First-principles data

compound & symmetry & system & measured & theory & average volume per atom [A^3/atom] \\
\hline
GaScAg & P6$_3$/mmc & - & - & r2SCAN & 18.4 \\
Ga$_2$AgLiS$_4$ & I-42m & - & - & r2SCAN & 20.6 \\
ZrHfS$_4$ & P-3m1 & under biaxial strain of +1.5% in the (0001) plane & - & LDA & 21.3 \\
CoMgSb & F-43m & - & - & r2SCAN & 18.0 \\
Ga$_4$AuCuLa$_6$ & I4/mmm & - & - & r2SCAN+SOC & 26.5 \\
Cu$_3$Si (tricopper silicide) & Pm-3m & - & - & r2SCAN+D3(BJ) & 11.5 \\
Ga3Al2As4Sb & Cm & - & - & r2SCAN & 24.0 \\
zinc blende beryllium selenide & F-43m & - & - & r2SCAN+D3(BJ) & 16.9 \\
Y2SbTe & R-3m & - & - & LDA & 27.7 \\
NbS$_2$Cl$_2$ & C2/m & - & volume = 21.75 Å³/atom (diffraction) & rVV10 & 22.0 \\
Al$_3$Ru$_2$ & P-3m1 & - & - & r2SCAN-L & 15.4 \\
La$_3$SbBi$_2$ & P-3m1 & - & - & PBEsol & 34.6 \\